Calculated properties

## AlCaAsO [P6_3mc]
DFT-PBEsol results
lowest ω_opt(Γ) (< 0 if imaginary): 75.72 cm-1
one-third of the trace of the high-frequency dielectric tensor: 6.675
average κL at 300 K: 7.675 W/(m·K)
phonon thermal conductivity perpendicular to the c-axis at 300 K: 8.658 W/(m·K)
lattice thermal conductivity κL along c at 300 K: 5.709 W/(m·K)
directionally averaged lattice thermal conductivity at 300 K without isotope scattering: 7.719 W/(m·K)

## anatase-type SnO2
PET-OMat-S (machine-learned potential) results
lowest ω_opt(Γ) (< 0 if imaginary): 139.4 cm-1

## C54 TiGe2 [Fddd], +1% biaxial strain parallel to (100)
DFT (LDA) results
lowest ω_opt(Γ) (< 0 if imaginary): 93.05 cm-1

## NaHf2N3 (sodium hafnium nitride) [P-3m1], +1% biaxial strain in (0001), no Poisson relaxation
vdW-DF3-opt2 results
lowest ω_opt(Γ) (< 0 if imaginary): 66.15 cm-1

## In3Al2P2As3 [R3m]
PET-OMat-S+D3(BJ) (machine-learned potential) results
lowest ω_opt(Γ) (< 0 if imaginary): 33.42 cm-1

## Ti2HfVGe2 [P-4m2]
DFT-PBEsol results
lowest ω_opt(Γ) (< 0 if imaginary): 110.4 cm-1

## In5AlSb6 (indium aluminum antimonide) [R3]
DFT (r2SCAN) results
lowest ω_opt(Γ) (< 0 if imaginary): 33.73 cm-1

## Mg3Pd6Ag2Au intermetallic [C2/m]
SevenNet-l3i5 (machine-learned potential) results
lowest ω_opt(Γ) (< 0 if imaginary): 57.94 cm-1

## AuYSTe [R-3m]
r²SCAN+D3(BJ) results
lowest ω_opt(Γ) (< 0 if imaginary): -40.47 cm-1
one-third of the trace of the high-frequency dielectric tensor: 10.39
n∞ (orientational average): 3.224

## YScSn intermetallic [P4/nmm]
hybrid DFT (HSE06) results
lowest ω_opt(Γ) (< 0 if imaginary): 79.68 cm-1

## GeS2 [P3_121], +1.5% biaxial strain in (0001), no Poisson relaxation
CHGNet 0.3.0 (machine-learned potential) results
lowest ω_opt(Γ) (< 0 if imaginary): 46.03 cm-1

## Mg6ZrO8 (magnesium zirconium oxide) [Fm-3m]
rigid-ion Morse (force field) results
lowest ω_opt(Γ) (< 0 if imaginary): 118.0 cm-1

## Ag2HgSnSSe3 [Cm]
DFT (r2SCAN) results
lowest ω_opt(Γ) (< 0 if imaginary): 19.56 cm-1

## Na2SeO4 [I-42m], fixed Na2TeO4 cell
DFT (r2SCAN) results
lowest ω_opt(Γ) (< 0 if imaginary): 105.7 cm-1
one-third of the trace of the high-frequency dielectric tensor: 2.008
n∞ (orientational average): 1.417
Δn (ne − no): 0.005
measured: unstrained Na2SeO4 (Fddd): refractive index = 1.52 (powder, at 589 nm, middle principal value, grain immersion)

## HgSnCl6 (mercury tin chloride) [R-3]
DFT (r2SCAN) results
lowest ω_opt(Γ) (< 0 if imaginary): 44.45 cm-1

## LiScTe2 (lithium scandium telluride) [P-3m1]
DFT-PBEsol results
lowest ω_opt(Γ) (< 0 if imaginary): 96.82 cm-1

## BiSBr [P21/m], +1.6% biaxial strain in the (100) plane
DFT (LDA) results
lowest ω_opt(Γ) (< 0 if imaginary): 37.77 cm-1

## GaSr2O3H [I4mm]
DFT-PBEsol results
lowest ω_opt(Γ) (< 0 if imaginary): 112.1 cm-1
one-third of the trace of the high-frequency dielectric tensor: 4.184
n∞ (orientational average): 2.046
Δn (ne − no): 0.002

## Cu2CdHfSe2Te2 [Fmm2], +1% biaxial strain in the (001) plane
DFT (r2SCAN) results
lowest ω_opt(Γ) (< 0 if imaginary): 41.03 cm-1

## Ta2CoIr3 [R-3m]
SevenNet-0 (machine-learned potential) results
lowest ω_opt(Γ) (< 0 if imaginary): -59.08 cm-1

## ordered In0.8Ga0.2As0.8Sb0.2 [R3m]
DFT (r2SCAN) results
lowest ω_opt(Γ) (< 0 if imaginary): 29.09 cm-1

## ordered Sn0.5Ge2.5C [R3m], +1.5% biaxial strain in (0001), no Poisson relaxation
DFT-PBEsol results
lowest ω_opt(Γ) (< 0 if imaginary): 48.47 cm-1

## CsRb3K2As2 [P3m1], +2% uniaxial strain along [0001], other dimensions held
SevenNet-0 (machine-learned potential) results
lowest ω_opt(Γ) (< 0 if imaginary): 34.13 cm-1

## ordered Rb0.5K0.5AgTe [P-3m1]
DFT-PBEsol results
lowest ω_opt(Γ) (< 0 if imaginary): 35.73 cm-1